DFT results

| crystal | space group | case | theory | remark | result | expt. |
|---|---|---|---|---|---|---|
| rutile SnO2 | P42/mnm | +4.5% shear strain between [100] and [001] | r2SCAN | - | ΔE vs. the undeformed cell 7.652 meV/atom; shearing stress 4.477 GPa | - |
| YZrCu2Ge2 | P-6m2 | - | optB88-vdW | - | calculated energy band gap 0.00 eV | - |
| rhombohedral Cu3Si2 | R-3m | +3.38% shear, axes [0001] and [1-100] | optB88-vdW | - | calculated energy band gap 0.00 eV | - |
| tetragonal SnSbO2I | I4mm | - | r2SCAN | - | formation energy per atom -1.16 eV/atom | - |
| tetragonal CrMn2Ni | P4/mmm | - | PET-OMat-S (machine-learned potential) | - | formation energy per atom 0.00 eV/atom | - |
| monoclinic Zr2CoNi | P21/m | under 12 GPa pressure | LDA | - | N(E) within ~0.2 eV of E_F 0.760 states/eV per atom | - |
| trigonal Mn6N | P-31m | - | TM | - | N(E) within ~0.2 eV of E_F 1.081 states/eV per atom | - |
| VFe3 | Pm-3m | +0.5% uniaxial strain along [111] | r2SCAN-L | doubtful | N(E) within ~0.2 eV of E_F 1.010 states/eV per atom; Fermi velocity averaged over the Fermi surface 2.300 10⁵ m/s; spin polarisation of the electronic states near the Fermi level -81.22 %; maximum local spin moment 2.136 μB; ΔE vs. the undeformed cell -0.191 meV/atom; uniaxial stress (tension positive) -1.170 GPa | - |
| orthorhombic MgZnO2 | Pmmn | biaxially strained by +3% in the (100) plane, cell otherwise fixed | MN12-SX | - | calculated direct band gap 4.375 eV | MgZnO2 (alloy, P63mc): band gap 4.5 eV (film) |
| orthorhombic VZr2TiN4 | Cmmm | - | r2SCAN | doubtful | mass density 6.389 g cm⁻³; mean nearest-neighbour (NN) spacing 2.200 angstrom; lattice parameter a 6.269 angstrom; b 8.829 angstrom; c 3.167 angstrom; average of the 6 shortest interatomic distances from the V site 2.247 angstrom | - |
| trigonal Ba2CdF6 | P-3m1 | - | WC | - | volume 15.7 Å³/atom | - |
| monoclinic TlInTi2O7 | C2 | - | N12 | - | hole effective mass m_h* harmonically averaged over directions 1.376 m₀ | - |
| hexagonal Y2S | P63mc | in the Sc2S lattice | r2SCAN | - | mean nearest-neighbour (NN) spacing 2.576 angstrom; average of the 3 shortest interatomic distances from the Y site 2.577 angstrom | - |
| orthorhombic Ti2IrGe5 | C222 | - | PBEsol | - | N(E) within ~0.2 eV of E_F 0.508 states/eV per atom; G_Hill 58.53 GPa; polycrystalline Young's modulus (Hill) 154.3 GPa; polycrystalline Poisson's ratio ν (Hill average) 0.318; longitudinal acoustic velocity (polycrystalline average) 4.972 km/s; polycrystalline shear wave velocity 2.567 km/s | - |
| Mg3ZnO4 | P3m1 | +1.5% biaxial strain in the (0001) plane, other dimensions held | HSE06 | - | calculated energy band gap 3.77 eV | - |
| tetragonal Sc6Au4AlIn | I4/mmm | - | AM05 | - | N(E) within ~0.4 eV of E_F 0.755 states/eV per atom | - |
| tetragonal YGaP2 | P-4m2 | - | HSE06@PBE | - | calculated energy band gap 0.99 eV | - |
| trigonal CdZn5S5Se | P3m1 | - | PBEsol | doubtful | average high-frequency dielectric constant 6.371; mean long-wavelength refractive index 2.524 | - |
| monoclinic Na2SnCl4F2 | C2/m | - | HSE06 | - | maximum zone-centre vibrational frequency of the computational cell 469.4 cm-1 | - |
| Cd5ZnSeS3Te2 | Cm | -3% biaxial strain in the (010) plane, other dimensions held | r2SCAN+D4 | - | calculated energy band gap 1.19 eV | - |
| monoclinic GaAlN2 | Cm | uniaxial [100] strain of +1.5% | HSE06 | - | calculated direct band gap 4.192 eV | - |
| tetragonal HfTiAg | P4/nmm | - | mBEEF | - | formation energy per atom -0.07 eV/atom | - |
| orthorhombic ZrTi3Pd2 | Amm2 | - | LDA | doubtful: it includes the strain energy of another functional's geometry | ΔE_mix vs. I4/mmm Zr2Pd and I4/mmm Ti2Pd 28.77 meV/atom | - |
| rhombohedral barium orthovanadate | R-3m | uniaxial [1-100] strain of +1.5% | r2SCAN | - | volume 16.0 Å³/atom | unstrained Ba3V2O8 (R-3m): volume 15.79 Å³/atom (diffraction) |
| Zn4SSe3 | P3m1 | at 4.5 GPa | HSE06 | - | volume 21.0 Å³/atom | - |
| trigonal Ca3Se2Te | P-3m1 | - | PBEsol on HSE06 bands + SOC | - | 300 K electron mobility averaged over x, y and z 73.46 cm2/V·s; μ_e,ab (300 K) 73.83 cm2/V·s; 300 K electron mobility along the crystallographic c-axis 72.73 cm2/V·s; μ_h (300 K, directional average) 39.11 cm2/V·s; hole mobility perpendicular to the c axis at 300 K 52.13 cm2/V·s; c-axis hole mobility at 300 K 13.07 cm2/V·s | - |
| CdZn4O5 | R3m | - | r2SCAN+D4 | doubtful | average high-frequency dielectric constant 5.249; mean long-wavelength refractive index 2.291 | - |
| rhombohedral InGa4P2As3 | R3m | (0001) plane strained biaxially by -2.4% | HSE06 | - | lowest optical phonon frequency at Γ (imaginary shown as negative) 43.78 cm-1 | - |
| orthorhombic TiAuZnAl | Pmmm | in the TiAuZnGa lattice | HSE06 | - | calculated energy band gap 0.00 eV | - |
| Pb2Zn2STe2Se | Pm | - | TPSSh | - | calculated energy band gap 1.19 eV | - |
| cubic PdSnSb | F-43m | - | BLYP | - | N(E) within ~0.2 eV of E_F 0.662 states/eV per atom; Fermi velocity averaged over the Fermi surface 7.086 10⁵ m/s | - |
| hexagonal SrCuSb | P63/mmc | - | PBEsol | - | calculated energy band gap 0.00 eV | - |